DFT results

| formula | space group | case | experiment | theory | remark | theoretical E_g [eV] |
|---|---|---|---|---|---|---|
| CaSb3O7 | Pc | no spin | - | r2SCAN meta-GGA | - | 1.64 |
| Li4Pd3 | R-3m | - | - | vdW-DF-cx | - | 0.00 |
| SrAu2O4 | I41/a | - | - | HSE06 hybrid DFT | - | 3.26 |
| double perovskite Ba2CaTeO6 | - | - | - | HSE06 hybrid DFT | - | 5.35 |
| cristobalite-type BAsO4 | - | - | - | DD-RSH-CAM with spin-orbit coupling | - | 9.50 |
| BaZnGeSe4 | Ama2 | - | band gap 2.46 eV (powder) | HSE06 hybrid DFT | - | 2.49 |
| beta-AgVO3 | Cm | - | - | HSE06 hybrid DFT | - | 3.36 |
| ScIn3S6 | I41/amd | - | - | DD-RSH-CAM with spin-orbit coupling | - | 2.16 |
| Ba3Pb2(BO3)3Cl | C2221 | - | - | DD-r²SCANH with spin-orbit coupling | - | 5.02 |
| YAgCr2O8 | I-4m2 | - | - | r2SCAN meta-GGA | - | 1.29 |
| ordered Mg0.2Zn0.8Te | I-4 | - | - | HSE06 hybrid DFT | - | 2.50 |
| chalcopyrite CdSnP2 | I-42d | - | band gap 1.17 eV (chalcopyrite) | HSE06 hybrid DFT | - | 1.15 |
| half-Heusler LiZnAs | - | - | band gap 1.5 eV (direct) | an optimally tuned hybrid with spin-orbit coupling | - | 1.67 |
| In3AsS3 | R3m | - | - | G0W0 with spin-orbit coupling | - | 0.66 |
| Sc2TeO6 | P42/mnm | - | - | r2SCAN meta-GGA | - | 3.09 |
| zinc-blende ZnSe | F-43m | - | band gap 2.82 eV | an optimally tuned hybrid with spin-orbit coupling | - | 2.89 |
| Bi2GeO5 | Pnma | - | Bi2GeO5 (orthorhombic, Cmc21): optical gap 3.35 eV (powder, nanostructure, from absorption edge near 370 nm, nanosheet microflowers, UV-vis diffuse reflectance) | HSE06 hybrid DFT | - | 3.12 |
| Ga2GeSe | I-42d | - | - | HSEsol | - | 1.23 |
| SrLa4Ni6In11 | Cmmm | - | - | r2SCAN meta-GGA | - | 0.00 |
| Dy2ZrS5 | Pnma | - | - | HSE06 hybrid DFT | 4f levels left out | 2.01 |
| GaPO4 | C2221 | - | GaPO4 (P3121): band gap 7.1 eV | B3LYP | - | 6.70 |
| kesterite-type CuZn2InS4 | - | - | - | an optimally tuned hybrid with spin-orbit coupling | - | 2.35 |
| Bi2MnS4 | C2/m | - | - | HSE06 hybrid DFT | - | 1.82 |
| Sr3WO6 | Fm-3m | - | - | r2SCAN meta-GGA | - | 3.26 |
| CuMg2AlSe4 | Pmn21 | - | - | HSE06 hybrid DFT | - | 2.83 |
| ZrVCl6 | P-31c | - | - | r²SCAN+U+rVV10 | - | 1.88 |
| Rb2LiNbSe4 | Fddd | - | - | HSE06 hybrid DFT | - | 2.63 |
| B-type Lu2O3 | - | - | Lu2O3 (Ia-3): band gap 5.5 eV (optical edge) | HSE06 hybrid DFT | - | 5.69 |
| Mn7F16 | R-3 | - | - | r2SCAN meta-GGA | - | 0.79 |
| pseudobrookite-type Ga2TiO5 | - | - | - | HSEsol | - | 4.69 |
| Mg2SnSiN4 | I-42m | - | - | r²SCAN+rVV10 | - | 1.82 |
| GdGa3(BO3)4 | R32 | - | - | HSE06 hybrid DFT | - | 6.69 |